ScInO3 (R-3); r²SCAN; formation energy: -2.8 eV/atom
Ba2O6SrU (P21/c); r²SCAN; formation energy: -3.3 eV/atom [measured: Ba2O6SrU (perovskite type): formation enthalpy = -3257.3 kJ/mol (298.15 K, solution calorimetry)]
BiITe (P3m1); r2SCAN+rVV10; formation energy: -0.4 eV/atom [measured: formation enthalpy = -82.58 kJ/mol, or -0.2853 eV/atom (298 K, EMF data of Aliev and Babanly 2008)]
cryolite-type AlH6Na3; r²SCAN; formation energy: -0.3 eV/atom [measured: formation enthalpy = -238 kJ/mol]
AsPS3 (Ima2); r2SCAN+rVV10; formation energy: -0.1 eV/atom
KEuPS4 (Pnma); r2SCAN+rVV10; formation energy: -1.4 eV/atom
Cs2Te3U (C2/m); r2SCAN+rVV10; formation energy: -1.2 eV/atom
henmilite (B2Ca2CuH12O12) (P-1); r²SCAN; formation energy: -1.7 eV/atom
Ba(BrO3)2·H2O (C2/c); r²SCAN; formation energy: -0.8 eV/atom [measured: formation enthalpy = -0.911 eV/atom (298 K)]
MoS2 (P-6m2); r2SCAN+rVV10; formation energy: -1.0 eV/atom [measured: MoS2 (P63/mmc): formation enthalpy = -276.01 kJ/mol (298 K)]
Rb2S3Si (C2/m); r2SCAN+rVV10; formation energy: -1.3 eV/atom
pyrite-type As2Ni; r²SCAN; formation energy: -0.3 eV/atom
AgInSSe (I212121); r2SCAN+rVV10; formation energy: -0.5 eV/atom
PuTe2 (P4/nmm); r2SCAN+rVV10; formation energy: -1.2 eV/atom
Zr4GaC2 (Cmcm); r²SCAN; formation energy: -0.8 eV/atom
CoLa3O6 (Cmc21); r2SCAN+U; formation energy: -3.1 eV/atom
B6Co21Mn2 (Fm-3m); r²SCAN; formation energy: -0.1 eV/atom
FeLa2O7Sb (Imma); r2SCAN+U; formation energy: -2.7 eV/atom
BaO6PdSe2 (C2/c); r²SCAN; formation energy: -1.4 eV/atom
MgMnF4 (P21/c); r2SCAN+U; formation energy: -3.4 eV/atom
BaLa2O7Sc2 (P42/mnm); r²SCAN; formation energy: -3.7 eV/atom
HgSe2Zn (Pna21); r2SCAN+rVV10; formation energy: -0.5 eV/atom
Cs2F6Nb (C2/m); r²SCAN; formation energy: -3.3 eV/atom
Cl2Fe (C2/m); r2SCAN+U+rVV10; formation energy: -1.2 eV/atom [measured: Cl2Fe (R-3m): formation enthalpy = -341.8 kJ/mol (298 K, review of thermochemical data)]
HgSSn (Cmcm); r2SCAN+rVV10; formation energy: -0.3 eV/atom
KAs4O6I (P6/mmm); r2SCAN+rVV10; formation energy: -1.4 eV/atom
CaCN2 (R-3m); r²SCAN; formation energy: -1.0 eV/atom [measured: formation enthalpy = -351.4 kJ/mol, or -0.9105 eV/atom]
Ba6O12Ru2Zn (C2/m); r²SCAN; formation energy: -2.4 eV/atom
O2Te (P-1); r2SCAN+rVV10; formation energy: -1.1 eV/atom [measured: O2Te (P41212): formation enthalpy = -77.1 kcal/mol (298 K)]
Ba2FO3Sc (I4mm); r²SCAN; formation energy: -3.5 eV/atom
Ca3Mn2O7 (Cmc21); r2SCAN+U; formation energy: -2.7 eV/atom
(VO)2P2O7 (Pbcn); r2SCAN+U; formation energy: -2.5 eV/atom